At the rev-vdW-DF2 level, VZrS2Se2 in #164 (-1% biaxial strain in the (0001) plane) shows a lattice parameter a of 3.493 Å, a length of lattice vector c of 11.83 Å, a mass density of 4.840 g/cm³, a mean nearest-neighbour distance of 2.528 Å, a shortest Zr–X distance (X in the first shell) of 2.538 Å and a distance from zirconium to the furthest atom in its first coordination sphere of 2.538 Å.

At the r2SCAN level, PbZn3Se4 in R3m shows a lattice parameter a of 4.057 Å, a length of lattice vector c of 43.81 Å, a mass density of 5.737 g/cm³ and a mean nearest-neighbour distance of 2.511 Å.

According to r2SCAN, Mo2As3 (molybdenum arsenide) in #12 (+1% uniaxial strain along [001]) has a lattice parameter a of 13.52 Å, a cell length b of 3.251 Å, a length of lattice vector c of 9.761 Å, a mass density of 7.898 g/cm³, a mean nearest-neighbour distance of 2.511 Å and a shortest As–X distance (X in the first shell) of 2.478 Å. In the lab, Mo2As3 (C2/m) shows b = 3.235, c = 9.643 Å (quoted from ICSD 43184, on the paper's own axes).

According to PBEsol, SrMg2Hg6 intermetallic in #71 has a lattice parameter a of 3.673 Å, a cell length b of 8.261 Å, a length of lattice vector c of 14.13 Å, a mass density of 10.37 g/cm³ and a mean nearest-neighbour distance of 2.908 Å.

At the r2SCAN level, ordered Al0.625Ga0.375P0.5As0.5 in #8 shows a lattice parameter a of 13.64 Å, a cell length b of 7.874 Å, a length of lattice vector c of 8.013 Å, a mass density of 3.598 g/cm³, a mean nearest-neighbour distance of 2.365 Å and a lattice parameter β (conventional cell) of 124.6 °.

According to r2SCAN, Ba2In2O5 in Ima2 (-0.5% biaxial strain in the (001) plane) has a lattice parameter a of 16.62 Å, a cell length b of 6.116 Å, a length of lattice vector c of 6.014 Å, a mass density of 6.347 g/cm³, a mean nearest-neighbour distance of 2.214 Å and a shortest O–X distance (X in the first shell) of 2.040 Å. In the lab, Ba2In2O5 (Ima2) shows a = 16.754, b = 6.105, c = 5.973 Å (diffraction, on the paper's own axes).

At the PBEsol level, Hf3Si3N8 in #146 shows a lattice parameter a of 9.153 Å, a length of lattice vector c of 6.682 Å, a mass density of 7.519 g/cm³, a mean nearest-neighbour distance of 1.805 Å, a shortest N–X distance (X in the first shell) of 1.709 Å and a distance from nitrogen to the furthest atom in its first coordination sphere of 1.970 Å.

According to r2SCAN, MnBa2B2O6 in #12 (no spin) (remark: doubtful) has a lattice parameter a of 9.247 Å, a cell length b of 5.325 Å and a length of lattice vector c of 6.179 Å.

According to r2SCAN, In3NAs2 in #156 (at 4 GPa) has a lattice parameter a of 3.975 Å, a length of lattice vector c of 19.89 Å, a mass density of 6.203 g/cm³, a mean nearest-neighbour distance of 2.373 Å, a shortest In–X distance (X in the first shell) of 2.143 Å and a distance from indium to the furthest atom in its first coordination sphere of 2.600 Å.

At the r2SCAN level, AuNi2InSn4 intermetallic in #164 (-1% biaxial strain in the (11-20) plane) shows a lattice parameter a of 4.217 Å, a length of lattice vector c of 10.52 Å, a mass density of 9.176 g/cm³, a mean nearest-neighbour distance of 2.626 Å, a shortest In–X distance (X in the first shell) of 2.633 Å and a distance from indium to the furthest atom in its first coordination sphere of 2.633 Å.

At the r2SCAN level, ordered Hf0.5Ti0.5Si0.5Ge0.5 in #11 shows a lattice parameter a of 5.179 Å, a cell length b of 3.694 Å, a length of lattice vector c of 7.338 Å, a mass density of 8.257 g/cm³, a mean nearest-neighbour distance of 2.565 Å and a lattice parameter β (conventional cell) of 110.4 °.

According to r2SCAN, ZrTi4Ir intermetallic in #12 (+1.5% biaxial strain in the (001) plane) has a lattice parameter a of 9.960 Å, a cell length b of 4.595 Å, a length of lattice vector c of 5.572 Å, a mass density of 7.473 g/cm³, a mean nearest-neighbour distance of 2.667 Å and a shortest Zr–X distance (X in the first shell) of 2.786 Å.